Simulation summary

[MACE-MPA-0+D3(BJ) (machine-learned potential)] CsLaTe2 [R3m], +2.4% axial strain in the [11-20] direction: cell volume per atom = 43.1 A^3/atom
[PBEsol+DMFT] HfTi2In3 [P-3m1]: largest lasting magnetic moment of any d shell in the paramagnetic regime = 0.371 μ_B, largest instantaneous d-shell magnetic moment = 1.713 μ_B, effective mass enhancement = 1.251
[PBEsol] Ge5SSeTe3 [Cm], -2% biaxial strain in the (001) plane: strain energy Es = 4.704 meV per atom, mean biaxial stress (tension positive) = -1.579 GPa
[PBEsol] ZrS2 [Fd-3m] (remark: without LO-TO splitting): ω_max(Γ) = 328 cm^-1 [experiment: ZrS2 (1T trigonal, P-3m1): highest zone-centre phonon = 334 cm⁻¹ (300 K, micro-Raman spectroscopy)]
[BEEF-vdW] Ba2N2Cl [C2/c]: cell volume per atom = 24.6 A^3/atom
[LDA] Pb2GeSn [Pmm2]: K0 = 43 GPa
[HSE12s] SrMgCu2Zn2 [P-3m1]: cell volume per atom = 20.5 A^3/atom
[PBEsol] CsKYInCl6 [R3]: conduction-band effective mass = 1.02 m_e
[PBEsol] NbS [P-6m2]: ΔEf = -1.09 eV/atom
[PBEsol] CoNi3S4 [P-43m]: density of electronic states g(E) within roughly 0.2 eV on either side of the Fermi level = 0.752 states/eV per atom, spin polarization around the Fermi energy = 26.00 %, VRH shear modulus G = 27.55 GPa, E_VRH = 71.80 GPa, elastic stiffness coefficient c11 = 116.3 GPa, elastic stiffness coefficient c12 = 33.08 GPa
[PBEsol] BiCuSeO [P4/nmm], +1.5% biaxial strain in (001), no Poisson relaxation: mean nearest-neighbor separation = 2.417 Å, smallest first-neighbour distance of oxygen = 2.338 Å, maximum first-shell bond length around oxygen = 2.338 Å
[PBEsol] BaSr2Pb3Se6 [C2/m]: orientationally averaged electronic relative permittivity εr,∞ = 8.644, static refractive index n(0) averaged over directions = 2.940
[LDA] ScZnPO [R-3m]: conduction-band effective mass = 0.98 m_e
[vdW-DF3-opt1] PdAg2I6 [P-31m]: cell volume per atom = 30.8 A^3/atom
[HSE06] Hf2AlSiGe [Cm]: density of electronic states g(E) within roughly 0.4 eV on either side of the Fermi level = 0.325 states/eV per atom, highest Gamma-point phonon wavenumber of the calculated cell = 427.9 cm^-1, enthalpy of mixing ΔH_mix from the Immm end members Hf2AlSi2 and Hf2AlGe2 = 4.733 meV per atom
[M06-SX] antiperovskite Sc3AlC (remark: doubtful: the average over energy may be far from the value at the Fermi level itself, and can even change the other way): density of electronic states g(E) within roughly 0.4 eV on either side of the Fermi level = 0.105 states/eV per atom
[r2SCAN+rVV10] NbMo2Se2Te4 [P3m1], -1.5% biaxial strain parallel to (0001): a = 3.460 Å, unit-cell edge length c = 21.36 Å, ρ_calc = 7.145 g/cm³, mean nearest-neighbor separation = 2.672 Å, smallest first-neighbour distance of selenium = 2.600 Å, maximum first-shell bond length around selenium = 2.601 Å
[HSE06] GaTaO4 [Cmmm], +3% axial strain in the [100] direction: calculated minimum direct band gap = 3.425 eV
[vdW-DF3-opt2] ZrO2 [Pca2_1]: cell volume per atom = 11.4 A^3/atom [experiment: volume = 11.28 Å³/atom (diffraction)]
[HSE06+D3(BJ)] bismuthinite (Bi2S3) [Pnma], +1.5% biaxial strain in the (100) plane, other dimensions held: calculated minimum direct band gap = 1.996 eV, strain energy Es = 3.938 meV per atom, mean biaxial stress (tension positive) = 1.695 GPa [experiment: Bi2S3 (Pnma): smallest direct gap = 1.7 eV (electrodeposited film)]
[r2SCAN] HfSe [P-6m2], using the TiSe cell parameters: mean nearest-neighbor separation = 2.598 Å, mean Hf-site bond distance (CN = 6) = 2.598 Å
[PET-OMat-S (machine-learned potential)] Mg6RhAg [I4/mmm]: VRH shear modulus G = 26.05 GPa, E_VRH = 66.84 GPa, elastic stiffness coefficient c11 = 98.90 GPa, elastic stiffness coefficient c12 = 19.87 GPa, elastic stiffness coefficient c13 = 44.21 GPa, elastic stiffness coefficient c33 = 54.79 GPa
[WC] Pt [I4/mmm]: cell volume per atom = 15.4 A^3/atom [experiment: Pt (Fm-3m): volume = 15.09 Å³/atom (diffraction)]
[PBEsol] Li3F2Cl [P-3m1]: VRH shear modulus G = 26.56 GPa, E_VRH = 68.39 GPa, elastic stiffness coefficient c11 = 100.0 GPa, elastic stiffness coefficient c12 = 41.61 GPa, elastic stiffness coefficient c13 = 25.35 GPa